With r2SCAN meta-GGA, we obtain for Mn2N (P42/mnm) a maximum spin polarization of the current over all directions of 0.0 %, a maximum altermagnetic spin splitting of 0.00 eV, a mean altermagnetic spin-splitting energy ⟨ΔE⟩ of 0.000 eV and an energy of the lowest non-altermagnetic order relative to the lowest altermagnetic order of -57.5 meV per magnetic atom.

With r2SCAN meta-GGA, we obtain for CmFe4P12 (Im-3) a bulk modulus B of 164 GPa.

Calculations on RbBi3O4F2 (Amm2) with G0W0 with spin-orbit coupling yield a computed bandgap of 4.02 eV.

With DFT (PBE), we obtain for Rb2LiCuBr4 (Fddd) a computed bandgap of 2.18 eV.

With r2SCAN meta-GGA, we obtain for RbLa2I5 (I4/mcm) an ε_elec from r2SCAN of 10.38.

Calculations on Cr3FeB2 (Fdd2) with DFT (PBE) yield a shear modulus G of 197 GPa and a Young's modulus (Y) of 483 GPa.

With r2SCAN meta-GGA, we obtain for TiCu2H (P4/nmm) a total magnetic moment per atom of 0.14 Bohr magnetons per atom.

With r2SCAN+U, we obtain for CsTlV2F6 (P-6m2) a total magnetic moment per atom of 0.00 Bohr magnetons per atom.

With HSE06 hybrid DFT, we obtain for Ag2MgO4 (I41/a) a computed bandgap of 2.38 eV.

With r2SCAN meta-GGA, we obtain for EuYON (P4/nmm) an atomic volume of 15.3 Å^3/atom.

With r2SCAN+rVV10, we obtain for RbPt4Sb2 (Cmmm) an atomic volume of 23.2 Å^3/atom.

With r2SCAN meta-GGA, we obtain for AgMo3Te3 (P63/m) an atomic volume of 26.2 Å^3/atom.

With r2SCAN meta-GGA, we obtain for tetragonal spinel Mn2FeO4 a computed bandgap of 0.00 eV.

With r2SCAN+U, we obtain for LiMnGaF7 (Cc) (remark: the magnetic order is undecided) a total magnetic moment per atom of 0.40 Bohr magnetons per atom.

With r2SCAN meta-GGA, we obtain for Tl2BaSnTe4 (I-42m) an ε_elec from r2SCAN of 10.89.

Calculations on Rb4Pb4Sn5 (I4mm) with r2SCAN meta-GGA yield a total magnetic moment per atom of 0.00 Bohr magnetons per atom.

Calculations on EuAl2Si2 (P-3m1) with r2SCAN meta-GGA (remark: the magnetic order is undecided) yield a total magnetic moment per atom of 1.38 Bohr magnetons per atom. When it is measured, the saturation moment per atom is 1.4 μB (single crystal, in a saturating field, 2 K, SQUID magnetisation).

With r2SCAN meta-GGA, we obtain for TlBOF2 (Pnma) an E_f of -2.49 eV atom⁻¹.

Calculations on NaAg2AlF6 (Fm-3m) with DFT (PBE) yield an atomic volume of 13.2 Å^3/atom.

Calculations on InVO4 (Cmcm) with DFT (PBE) yield a ρ of 4.49 g/cm^3, an energy relative to competing phases of -61 meV/atom and a cohesion energy of 5.42 eV atom⁻¹. In the lab, InVO4 (phase not stated) shows a density of 4.61 g/cm³ (crystalline phase).

Calculations on CeYW2N6 (Cm) with r2SCAN meta-GGA (remark: the magnetic order is undecided) yield a largest local moment of 0.68 μ_B, a saturation magnetisation μ_0M_s of 0.00 T, a Fermi-level spin polarization magnitude of 0.0 % and a magnetic energy difference ΔE = E_other − EFM (lowest-energy other order) of -3 meV per magnetic atom.

Calculations on TlMnBr3 (Pnma) with r2SCAN+U yield a total magnetic moment per atom of 0.00 Bohr magnetons per atom.

With HSE06 hybrid DFT, we obtain for TlAlSiTe4 (I222) a computed Eg^dir of 1.91 eV.

Calculations on Gd4O2N2Se (R-3m) with r2SCAN meta-GGA yield an atomic volume of 16.9 Å^3/atom.

With r2SCAN meta-GGA, we obtain for Pt2Ag2Au5In3 (P4/mmm) a total magnetic moment per atom of 0.00 Bohr magnetons per atom.

With vdW-DF3-opt2, we obtain for SrBiO2Br (P21/m) an atomic volume of 22.9 Å^3/atom. Experimentally, SrBiO2Br (Cmcm) has a volume of 20.88 Å³/atom (diffraction).

With r2SCAN meta-GGA, we obtain for MgMn2N2 (I4/mmm) a total magnetic moment per atom of 0.00 Bohr magnetons per atom.

With HSE06 hybrid DFT, we obtain for Tl2PtCl4 (P4/mmm) a computed Eg^dir of 3.32 eV.

Calculations on VTcB2 (Imma) with the RPA on formation and cohesion (on PBEsol's orbitals) yield a compound formation energy from RPA total energies of -0.62 eV atom⁻¹ and an E_coh (RPA) of 6.33 eV atom⁻¹.

Calculations on PuPdSn (P-62m) with DFT (PBE) yield an atomic volume of 22.8 Å^3/atom.

Calculations on Zr2Ni3Si (P63/mmc) (compare: mixture) with DFT-LDA yield a computed LDA band gap of 0.00 eV.

Calculations on NiOsO4 (I41md) with r2SCAN+U yield an E_f of -1.21 eV atom⁻¹.